Calculated properties

Compound; Symmetry; Case; experimental value; Theory; Remark; Result
NiAgSn2Al2; P-6m2; -; -; PBE; -; near-Fermi-level density of states (DOS, window half-width ≈ 0.2 eV) 0.370 states/eV per atom
TaNbC; P3m1; -0.75% biaxial strain in the (0001) plane; -; PBE; -; near-Fermi-level density of states (DOS, window half-width ≈ 0.2 eV) 0.284 states/eV per atom
AgSn; P3m1; -; -; PBE; doubtful; near-Fermi-level density of states (DOS, window half-width ≈ 0.2 eV) 0.345 states/eV per atom
SnAs2S2Te2; I-4m2; -; -; AM05; -; near-Fermi-level density of states (DOS, window half-width ≈ 0.2 eV) 0.591 states/eV per atom
TiTa2Nb2N5; R-3m; -; -; r²SCAN; -; near-Fermi-level density of states (DOS, window half-width ≈ 0.2 eV) 0.436 states/eV per atom
face-centered cubic Pt; -; at 5 GPa; -; PBE; -; "near-Fermi-level density of states (DOS, window half-width ≈ 0.2 eV) 1.833 states/eV per atom; mean carrier speed at the Fermi energy 4.148 10⁵ m/s"
ReSeTe; -; two-dimensional crystal; -; RPBE; -; near-Fermi-level density of states (DOS, window half-width ≈ 0.2 eV) 0.719 states/eV per atom
Cr2PBr2I; Pmm2; no spin; -; LDA; -; near-Fermi-level density of states (DOS, window half-width ≈ 0.2 eV) 1.338 states/eV per atom
BaFe2HfO6; P4/mmm; -; -; PBEsol; -; "near-Fermi-level density of states (DOS, window half-width ≈ 0.2 eV) 0.521 states/eV per atom; near-EF spin polarization -50.67 %; max. atomic spin moment ms 1.778 μ_B"
rock-salt HfN; Fm-3m; -; shear modulus 174 GPa (rock salt), Young's modulus 420 GPa (ceramic, 298 K, stoichiometric, porosity unknown), C11 679 GPa (rock salt), C12 119 GPa (rock salt); AM05; -; "near-Fermi-level density of states (DOS, window half-width ≈ 0.2 eV) 0.297 states/eV per atom; mean carrier speed at the Fermi energy 11.09 10⁵ m/s; Hill-averaged shear modulus GH 174.5 GPa; polycrystalline Young's modulus (Hill) 437.0 GPa; elastic stiffness c11 660.2 GPa; elastic stiffness c12 110.1 GPa"
TaNiAl2; Fm-3m; -; -; r²SCAN; -; "near-Fermi-level density of states (DOS, window half-width ≈ 0.2 eV) 0.746 states/eV per atom; mean carrier speed at the Fermi energy 3.319 10⁵ m/s"
ZrTiPd2Si4; Pm; -; -; PBEsol; -; near-Fermi-level density of states (DOS, window half-width ≈ 0.2 eV) 0.305 states/eV per atom
Hf3Zr; Pmm2; +2.4% biaxial strain in the (010) plane, other dimensions held; -; PBEsol; -; "near-Fermi-level density of states (DOS, window half-width ≈ 0.2 eV) 0.835 states/eV per atom; mean carrier speed at the Fermi energy 3.372 10⁵ m/s; total energy per atom referenced to zero strain 18.86 meV atom⁻¹; mean in-plane stress (negative in compression) 5.525 GPa"
TiMoS4; P-6m2; -0.5% uniaxial strain along [1-100]; -; rSCAN; doubtful; near-Fermi-level density of states (DOS, window half-width ≈ 0.2 eV) 0.136 states/eV per atom
HfZrNbSe6; P3m1; -; -; vdW-DF2; -; near-Fermi-level density of states (DOS, window half-width ≈ 0.2 eV) 0.334 states/eV per atom
GeSiAs2Cl2; Pmm2; -; -; r²SCAN+rVV10; doubtful; near-Fermi-level density of states (DOS, window half-width ≈ 0.2 eV) 0.354 states/eV per atom
LaScTiBiO6; Pm; -; -; PBEsol; doubtful; near-Fermi-level density of states (DOS, window half-width ≈ 0.2 eV) 0.042 states/eV per atom
Hf4CN3; Pmmm; -; -; PBEsol; -; near-Fermi-level density of states (DOS, window half-width ≈ 0.2 eV) 0.284 states/eV per atom
Ti4VCN4; R3m; +1% uniaxial strain along [0001]; -; PBE; -; "near-Fermi-level density of states (DOS, window half-width ≈ 0.2 eV) 0.475 states/eV per atom; total energy per atom referenced to zero strain 1.194 meV atom⁻¹; uniaxial stress (tension positive) 4.215 GPa"
NbTiSi4; Amm2; on the lattice of HfTiSi4; -; AM05; -; near-Fermi-level density of states (DOS, window half-width ≈ 0.2 eV) 0.459 states/eV per atom
zinc-blende SnGe; -; -; -; PBE; doubtful; near-Fermi-level density of states (DOS, window half-width ≈ 0.2 eV) 0.038 states/eV per atom
L10 FePd; -; at 5 GPa; FePd (P4/mmm) at ambient pressure: ordered moment 3.01 μB (for Fe, extrapolated from room temperature to 0 K, by neutron diffraction); PBEsol; -; "near-Fermi-level density of states (DOS, window half-width ≈ 0.2 eV) 0.604 states/eV per atom; mean carrier speed at the Fermi energy 4.794 10⁵ m/s; near-EF spin polarization -56.78 %; max. atomic spin moment ms 2.837 μ_B"
Mo3Co; P4/mmm; on the lattice of Fe3Co; -; PBEsol; -; "near-Fermi-level density of states (DOS, window half-width ≈ 0.2 eV) 1.086 states/eV per atom; mean carrier speed at the Fermi energy 4.080 10⁵ m/s; near-EF spin polarization -8.65 %; max. atomic spin moment ms 0.641 μ_B"
PtNi2; P-3m1; -; -; r²SCAN; -; "near-Fermi-level density of states (DOS, window half-width ≈ 0.2 eV) 1.148 states/eV per atom; mean carrier speed at the Fermi energy 3.395 10⁵ m/s; near-EF spin polarization -72.95 %; max. atomic spin moment ms 0.831 μ_B"